Calculated properties

Formula & Symmetry & Case & experiment & Method & Remark & Result \\
\hline
W2MoCo3 & Pmm2 & -1.2% biaxial strain in the (010) plane & - & r²SCAN & - & first-shell Mo bond distance (max.) 2.893 Å; strain perpendicular to the (010) plane 1.761 % \\
MoNi$_3$ & Pmmn & (001)-plane biaxial strain: +1.6% & unstrained MoNi3 (Pmmn): volume = 11.90 Å³/atom (diffraction) & EAM (force field) & - & atomic volume 12.0 Å³ per atom \\
PdAu6Ga & I4/mmm & - & - & GGA-PBEsol & - & lowest zone-centre optic mode frequency (negative when imaginary) 45.56 cm-1 \\
ScAl2B6 & P6/mmm & - & - & MACE-MPA-0 (machine-learned potential) & without LO-TO splitting & highest-frequency Γ mode without LO–TO splitting 816 cm-1 \\
CuAlS$_2$ & Fdd2 & - & - & LDA & - & median optical transition energy 5.854 eV \\
CaNiF$_6$ & R-3 & - & - & SCAN+rVV10 & - & m$_e$* 4.49 m₀ \\
Ce2Co2SnGeH2 & P4mm & - & - & GGA-PBEsol & - & density of states N(E) averaged over approximately E$_F$ ± 0.2 eV 1.884 states/eV per atom \\
MgTiF$_6$ & P-31c & - & - & B3PW91 & - & theoretical band gap 7.16 eV \\
BaPbMnO4 & I4mm & - & - & r²SCAN & - & heat of formation -2.14 eV per atom \\
Sr2Pt3AuSn4 & P-4m2 & - & - & r2SCAN+rVV10 & doubtful: it includes the strain energy of another functional's geometry & heat of formation -0.82 eV per atom \\
Ba$_2$Na$_3$Se$_2$Te$_2$ & I4/mmm & - & - & r²SCAN & - & heat of formation -1.32 eV per atom \\
CoPt$_6$Sn & P4/mmm & (001)-plane biaxial strain: +1% & - & GGA-PBEsol & - & unit cell dimension a 3.957 Å; unit-cell edge length c 7.773 Å; volumetric mass density 18.40 g/cm3; mean nearest-neighbour (NN) spacing 2.727 Å; minimum distance from Co to its nearest neighbors 2.704 Å; first-shell Co bond distance (max.) 2.798 Å \\
Ru$_2$Ni$_4$CoCu & C222 & - & - & GGA-PBEsol & - & heat of formation 0.14 eV per atom \\
Au$_4$Ag$_2$Cd$_3$ & C2/m & (010)-plane biaxial strain: -1.6% & - & HSE & - & theoretical band gap 0.00 eV \\
BaLi4As2 & R-3m & - & - & HSE & - & theoretical band gap 1.25 eV \\
K2Au2TiTe4 & C222 & - & - & r²SCAN & - & atomic volume 31.3 Å³ per atom \\
As2Te5 & C2/m & - & - & optB88-vdW & doubtful: it includes the strain energy of another functional's geometry & heat of formation 0.06 eV per atom \\
CH$_3$N$_3$O$_2$Se & P-1 & - & - & DSH & - & theoretical minimum direct energy gap 7.286 eV \\
C8H18N2O4 & C2/m & at 1.5 GPa & C8H18N2O4 (C2/m) at ambient pressure: volume = 8.38 Å³/atom (298 K, diffraction) & rVV10 & - & atomic volume 7.5 Å³ per atom \\
Ni$_8$FeCo & Cmmm & fixed Rh$_8$FeCo cell & - & r²SCAN & - & mean nearest-neighbour (NN) spacing 2.645 Å; mean Ni-site bond distance (CN = 12) 2.666 Å \\
LaCoSiP & P4/nmm & - & - & GGA-PBEsol & without LO-TO splitting & highest-frequency Γ mode without LO–TO splitting 462 cm-1 \\
OsO$_3$ & P6/mmm & - & - & r2SCAN+SOC & - & atomic volume 10.4 Å³ per atom \\
Hf$_4$MnPd$_3$ & P4/mmm & - & - & r2SCAN+rVV10 & - & density of states N(E) averaged over approximately E$_F$ ± 0.2 eV 0.712 states/eV per atom \\
C$_{36}$H$_{22}$Br$_3$N$_{10}$ & P-1 & pressure: 0.5 GPa & C36H22Br3N10 (P-1): b = 7.747 Å (single crystal, 293 K, single-crystal X-ray diffraction, on the paper's own axes) & r2SCAN+D3(BJ) & - & b-axis length 7.545 Å; unit-cell edge length c 17.12 Å; volumetric mass density 1.725 g/cm3; mean nearest-neighbour (NN) spacing 1.196 Å; minimum distance from N to its nearest neighbors 1.159 Å; first-shell N bond distance (max.) 1.469 Å \\